DFT results

## Zr2GeSiO8 [I-4]
PBE results
ΔH_f: -2.79 eV per atom

## VO2 [I4_1/amd]
PBE results
V/N: 11.0 Å³ per atom
lab value: VO2 (P21/c): volume 9.79 Å³/atom (diffraction)

## In4GaP3Sb2 [R3m], -1.5% biaxial strain parallel to (0001)
PBEsol results
lattice strain perpendicular to the (0001) planes: 0.938 %

## In6N5P [P3m1], -0.8% biaxial strain in the (0001) plane
PBEsol results
V/N: 16.7 Å³ per atom

## BiOBr [Pnma], +1.5% biaxial strain parallel to (001)
r2SCAN+D4 results
average electron effective mass: 0.61 m₀

## Cu4Co6SO12 [Fmm2]
PBE+U results
lattice parameter along the a axis: 12.16 angstrom
unit cell dimension b: 12.25 angstrom
length of lattice vector c: 8.520 angstrom

## SnCdSe2, sheet, +3% uniaxial strain along a shortest lattice vector
HSE06@PBE results
remark: doubtful
EA: 4.06 eV

## Pb2ZrTaO6 [P4/mmm]
optB88-vdW results
density of states within about 0.2 eV of the Fermi energy: 0.444 states/eV per atom

## TiSiC2 [P3m1]
r2SCAN results
remark: doubtful
directionally averaged hole effective mass (harmonic mean): 0.738 m₀

## rock-salt ScS, +1.5% biaxial strain parallel to (110)
PBEsol results
V/N: 17.4 Å³ per atom
lab value: unstrained ScS (Fm-3m): volume 17.23 Å³/atom (diffraction)

## VMoS4, nanosheet
PBEsol results
work function φ: 5.94 eV

## SrZnSi2O6 [C2/c]
rigid-ion Morse (force field) results
remark: without LO-TO splitting
highest Γ-point phonon frequency: 959 cm^-1

## Li4AgBr5 [R-3m]
PBE results
theoretical min. direct gap: 2.949 eV

## Ge2OF5 [C2/m]
PBEsol results
average electron effective mass: 0.57 m₀

## ZrWSn2Se4S4 [C2/m], +0.75% biaxial strain in the (100) plane
MACE-MPA-0 (machine-learned potential) results
V/N: 25.5 Å³ per atom

## Fe2PtNi [Cmmm], -2% uniaxial strain along [001]
PBE results
net magnetic moment μ: 1.60 μB per atom

## LaScSi2O7 [C2]
r2SCAN results
remark: doubtful
directionally averaged hole effective mass (harmonic mean): 2.651 m₀

## GaAlNP [P3m1]
PBE results
incompressibility: 106 GPa

## Sc2In2Al3N7 [Cm]
PW91 results
directionally averaged hole effective mass (harmonic mean): 0.527 m₀

## Si2GeO6 [C2]
MACE-MPA-0 (machine-learned potential) results
V/N: 13.6 Å³ per atom

## LiMg [P4/mmm]
PET-OMAD-S (machine-learned potential) results
remark: doubtful
Hill-averaged shear modulus G_H: 15.40 GPa
Hill-averaged Young's modulus: 38.39 GPa
c11: 33.41 GPa
c12: 21.12 GPa
c13: 21.06 GPa
c33: 33.75 GPa

## SnSi2CGe2 [P3m1]
PBEsol results
lattice parameter along the a axis: 3.722 angstrom
length of lattice vector c: 9.587 angstrom
density ρ: 4.796 g/cm³
average nearest-neighbor distance: 2.209 angstrom

## WMoO4 [Cm]
PBE+D3(BJ) results
remark: without LO-TO splitting
highest Γ-point phonon frequency: 710 cm^-1

## alphaII-VPO5
PBEsol results
total energy with respect to the C2/c structure: -49.94 meV per atom

## Ru2Co [P-62m]
PBEsol results
ΔH_f: 0.09 eV per atom

## monoclinic HfO2 [P2_1/c], +1.5% biaxial strain parallel to (001)
vdW-DF-cx results
remark: doubtful
directionally averaged hole effective mass (harmonic mean): 2.401 m₀

## Ge5SnN8 [Pm], -0.5% biaxial strain parallel to (100)
r2SCAN results
E_strain: 0.618 meV per atom
⟨σ_∥⟩ (tension positive): -1.547 GPa

## α-Ga2O3, -1% biaxial strain parallel to (11-20)
PBE results
average electron effective mass: 0.21 m₀
lab value: Ga2O3 (alpha (corundum, rhombohedral), R-3c): electron mass 0.316 m_e (film, along c, infrared ellipsometry)

## GaPO4 [I-4], on the lattice of AlPO4
PBEsol results
remark: without LO-TO splitting
highest Γ-point phonon frequency: 1034 cm^-1

## NaMn3O2F6 [P2_1/c]
r2SCAN results
theoretical lowest unoccupied minus highest occupied band energy on the Brillouin-zone sampling grid (can exceed the band gap, 0 if smaller than 0.1 eV): 0.66 eV

## K2LiSb [Cmcm]
HSE06 results
theoretical min. direct gap: 1.565 eV

## Zn4S3Te [Cm], at a pressure of 4 GPa
PBEsol results
remark: doubtful
directionally averaged hole effective mass (harmonic mean): 0.340 m₀